Computed values

Task: estimate the LAK result for NaCa4B3N6 (Im-3m, No. 229).
Answer: mean atomic volume 14 A^3/atom

Task: estimate the DFT (r2SCAN) result for CsRbGeBr4 (I4mm, No. 107) (+2% (110) biaxial strain).
Answer: mean atomic volume 39 A^3/atom

Q: What does DFT (PBEsol) give for PtCu3 (Pm-3m, No. 221)?
A: The mean atomic volume is 12 A^3/atom.

Q: What does r²SCAN+D3(BJ) give for GaAlAs2 (P3m1, No. 156) (+0.5% (0001) biaxial strain)?
A: The mean atomic volume is 23 A^3/atom.

Q: What does PET-OMat-S (machine-learned potential) give for La2CoIrGe2 (P-4m2, No. 115)?
A: The mean atomic volume is 22 A^3/atom.

Q: What does OFR2 give for SnGe3C2 (P3m1, No. 156)?
A: The mean atomic volume is 17 A^3/atom.

Task: estimate the PET-MAD-S 1.6 (machine-learned potential) result for Hf2InN (P6_3/mmc, No. 194) (+3% (11-20) biaxial strain).
Answer: mean atomic volume 18 A^3/atom

Task: estimate the TM result for MgRuIrGe (F-43m).
Answer: mean atomic volume 14 A^3/atom

Q: What does DFT (PBEsol) give for CsZnAs (P-6m2, No. 187)?
A: The mean atomic volume is 30 A^3/atom.

Task: estimate the DFT (PBEsol) result for SbAsO4 (I4_1/a, No. 88).
Answer: mean atomic volume 12 A^3/atom
Experiment gives SbAsO4 (P21/m) a volume of 14.65 Å³/atom (diffraction).

Task: estimate the MACE-MPA-0 (machine-learned potential) result for Zr4In3 (P6/mmm, No. 191).
Answer: mean atomic volume 22 A^3/atom

Q: What does r²SCAN+D3(BJ)-ATM give for YAlO3 (R-3, No. 148)?
A: The mean atomic volume is 11 A^3/atom.
When YAlO3 (P63/mmc) is measured, the volume is 12.34 Å³/atom (diffraction).

Task: estimate the rigid-ion Morse (force field) result for orthorhombic-I ZrO2 (Pbca).
Answer: mean atomic volume 11 A^3/atom
When ZrO2 (P21/c) is measured, the volume is 11.88 Å³/atom (diffraction).

Task: estimate the rVV10 result for Bi4Se2S (R-3m) (at 1.5 GPa).
Answer: mean atomic volume 30 A^3/atom

Task: estimate the hybrid DFT (HSE06) result for Pb3SnSe4 (R-3m, No. 166) (-1% (0001) biaxial strain).
Answer: mean atomic volume 29 A^3/atom

Q: What does DFT (LDA) give for α-As2Te3?
A: The mean atomic volume is 27 A^3/atom.
Experiment gives As2Te3 (C2/m) a volume of 28.47 Å³/atom (diffraction).

Task: estimate the DFT (r2SCAN) result for ScCd3AlO6 (R3m, No. 160).
Answer: mean atomic volume 13 A^3/atom

Task: estimate the r²SCAN+SOC result for Au3Cu5 (Cmmm, No. 65).
Answer: mean atomic volume 14 A^3/atom

Q: What does DFT (PBEsol) give for HgSnSe (P3m1, No. 156)?
A: The mean atomic volume is 26 A^3/atom.

Task: estimate the PET-OMAD-S (machine-learned potential) result for Y2Pt3PdAl2 (P3m1).
Answer: mean atomic volume 18 A^3/atom

Task: estimate the SCAN result for Ru2GaP (P4/mmm, No. 123).
Answer: mean atomic volume 13 A^3/atom

Q: What does DFT (r2SCAN) give for YCu4Zn2 (I4/mmm) (+1.5% biaxial strain in the (001) plane)?
A: The mean atomic volume is 15 A^3/atom.

Task: estimate the PET-MAD-S 1.6 (machine-learned potential) result for MgZnTe2 (P-4m2) (-2.4% uniaxial strain along [001]).
Answer: mean atomic volume 31 A^3/atom

Q: What does DFT (LDA) give for Ag2CdTiS2Se2 (Fmm2, No. 42)?
A: The mean atomic volume is 23 A^3/atom.

Q: What does DFT (LDA) give for B2NP (Pmn21)?
A: The mean atomic volume is 8 A^3/atom.

Q: What does PBEsol+D3 give for KHS (P2_1/m, No. 11) (remark: doubtful: it relaxed to a cell whose proportions differ from the given one's by over 8%)?
A: The mean atomic volume is 21 A^3/atom.

Q: What does r²SCAN+rVV10 give for BaNiZn (P-6m2, No. 187)?
A: The mean atomic volume is 24 A^3/atom.

Q: What does HISS give for InGaAsSb (R3m, No. 160)?
A: The mean atomic volume is 28 A^3/atom.

Q: What does DFT (PBEsol) give for HfNbN2 (P-6m2) (3 + 3 superlattice)?
A: The mean atomic volume is 11 A^3/atom.

Q: What does DFT (LDA) give for Ta3Ga (Pm-3n)?
A: The mean atomic volume is 16 A^3/atom.

Q: What does MACE-MPA-0 (machine-learned potential) give for TiNbCr4 (F-43m, No. 216)?
A: The mean atomic volume is 14 A^3/atom.

Q: What does DFT (PBEsol) give for ScHfN2 (P63/mmc)?
A: The mean atomic volume is 11 A^3/atom.